DFT results

SevenNet-0 (machine-learned potential) predicts that ordered Sn1.5Ge1.5N4 in R-3m (under biaxial strain of +0.75% in the (0001) plane) has a strain-induced change in total energy of 1.492 meV per atom and an average in-plane stress (tensile positive) of 2.620 GPa.

LDA gives ordered CrS0.5Se0.5 in P4mm an electronic DOS in a window of about ±0.2 eV centered on the Fermi energy of 0.882 states/eV per atom, a Fermi velocity averaged over the Fermi surface of 2.253 10⁵ m/s, a spin polarisation in the vicinity of the Fermi level of 40.53 % and a largest single-site spin moment (m_max) of 0.303 Bohr magnetons.

PBE gives Mg2GeSiO6 in R3 an effective mass of electrons of 0.39 m_e.

PBEsol gives an ultrathin sheet of nickelous oxide (uniaxial ΔL/L0 = +1.2% along the in-plane direction orthogonal to a shortest lattice vector) an electronic DOS in a window of about ±0.2 eV centered on the Fermi energy of 0.701 states/eV per atom, a spin polarisation in the vicinity of the Fermi level of -39.42 %, a largest single-site spin moment (m_max) of 0.862 Bohr magnetons, a strain-induced change in total energy of 1.690 meV per atom and a σ2D (uniaxial, tensile positive) of 1.319 N/m.

PBE gives BaFe2HfO6 in P4/mmm a ΔEf of -1.9 eV/atom.

PBE predicts that InAl2P2As in P3m1 has a minimum optical phonon frequency ω_min at the Γ point (imaginary modes negative) of 56.50 cm^-1.

PBEsol gives rock-salt InSb in Fm-3m an electronic DOS in a window of about ±0.2 eV centered on the Fermi energy of 0.623 states/eV per atom and a Fermi velocity averaged over the Fermi surface of 10.11 10⁵ m/s.

PBE gives KSbO2 in R-3m a volume of 17 Å³ per atom.

PBE gives HfZrTi2Mo2N6 in Pm (+2% biaxial strain in the (001) plane) a volume of 11 Å³ per atom.

PET-OMat-S (machine-learned potential) gives PtCu2Al3 in Fmm2 (under an applied pressure of 3 GPa) a volume of 14 Å³ per atom.

PBEsol predicts that Ta3Nb3C2N4 in Cm (+2% biaxial strain in the (001) plane, other dimensions held) has an electronic DOS in a window of about ±0.4 eV centered on the Fermi energy of 0.348 states/eV per atom, a strain-induced change in total energy of 20.12 meV per atom and an average in-plane stress (tensile positive) of 14.49 GPa.

HSE06 predicts that InGaPAs in R3m (under biaxial strain of -2.4% in the (0001) plane) has a theoretical bandgap of 0.9 eV.

PBE predicts that Ta2Mo2CN3 in C2/m has an electronic DOS in a window of about ±0.2 eV centered on the Fermi energy of 0.221 states/eV per atom.

r²SCAN gives KPb2PCl2 in P-6m2 (remark: without LO-TO splitting) a highest phonon wavenumber at q = 0 (without LO–TO splitting) of 247 cm^-1.

LDA gives an ultrathin sheet of gallium monosulfide a mean in-plane stiffness (2D Young's modulus) of 86.61 N/m.

PBE gives In3GaP2As2 in Cm (under biaxial strain of -0.8% in the (010) plane) a volume of 26 Å³ per atom.

PBE+U gives sodium chromate(VI) in Cmcm a hole effective mass (harmonic mean over directions) of 3.443 m_e.

optB88-vdW gives CoAl2 in P-3m1 (under an applied pressure of 4 GPa) a total magnetic moment per atom of 0.1 μ_B/atom.

PBEsol gives calcium nitride bromide in R-3m (under biaxial strain of +2.25% in the (0001) plane) an a-axis length of 3.744 Å, a cell length c of 20.19 Å, a density of 3.537 g cm⁻³, an avg. NN distance rNN of 2.618 Å, a minimum first-shell coordination distance d_min of Br of 3.065 Å and a longest Br–X distance (X = first-shell neighbor) of 3.065 Å. When unstrained Ca2NBr (R-3m) is measured, a = 3.717, c = 21.558 Å.

PBE gives GeSiN2O in Cc an effective mass of electrons of 0.42 m_e.

PBEsol predicts that In6As5Sb in P3m1 (under biaxial strain of -4.5% in the (11-20) plane) has a strain along the (11-20) plane normal of 3.862 %.

GFN1-xTB (tight binding) predicts that Al4PSbAs2 in I-4 has a volume of 22 Å³ per atom.

PBEsol gives HfW3Mo2N6 in P-3m1 (-2% biaxial strain in the (0001) plane) an a-axis length of 2.798 Å, a cell length c of 17.43 Å, a density of 14.14 g cm⁻³, an avg. NN distance rNN of 2.160 Å, a minimum first-shell coordination distance d_min of Hf of 2.247 Å and a longest Hf–X distance (X = first-shell neighbor) of 2.247 Å.

SevenNet-l3i5+D3(BJ) (machine-learned potential) gives Cs4SnPI3 in P-6m2 (+0.5% [0001] uniaxial strain) a strain-induced change in total energy of 0.114 meV per atom and a stress along the uniaxial loading direction (positive for tension) of 0.135 GPa.

MACE-MPA-0 (machine-learned potential) gives ordered Ta1.5Nb1.5In in Pmm2 a ΔEf of 0.1 eV/atom.

vdW-DF-C09 gives KBiRu2O6 in Imm2 a total magnetic moment per atom of 0.3 μ_B/atom.

MEAM (force field) gives CoCu3 in Pmmm (under biaxial strain of +2% in the (001) plane) a strain-induced change in total energy of 7.778 meV per atom and an average in-plane stress (tensile positive) of 5.222 GPa.

PBEsol predicts that vanadium(IV) oxide(R) has a volume of 10 Å³ per atom. Experiment gives it a volume of 9.77 Å³/atom (diffraction).

r²SCAN gives diamond (carbon) (under an applied pressure of 12 GPa) a volume of 6 Å³ per atom. As measured, C (Fd-3m) at ambient pressure has a volume of 5.67 Å³/atom (323 K, diffraction).

PET-OMat-S (machine-learned potential) predicts that CaMg4Sc in P-6m2 has a bulk modulus of 35 GPa.

HSE06 predicts that InAlPSb in Pmm2 (+3% [010]/[100] shear strain) has a theoretical bandgap of 0.7 eV.

PBEsol predicts that In2GaAlSe6 in P-6m2 (remark: doubtful) has a G_VRH of 19.37 GPa, an isotropic Young's modulus in the Voigt–Reuss–Hill (VRH) scheme of 52.83 GPa, a C11 of 86.21 GPa, a C12 of 69.22 GPa, a C13 of 37.35 GPa and a C33 of 122.2 GPa.